## half-Heusler BiNiMg(111) slab, without spin polarization
r2SCAN meta-GGA results
surface energy: 0.90 J m-2

## tetragonal ThOS [P4/nmm, tetragonal]
r2SCAN meta-GGA results
mean atomic volume: 17.9 Å^3/atom
lab value: volume 17.66 Å³/atom (diffraction)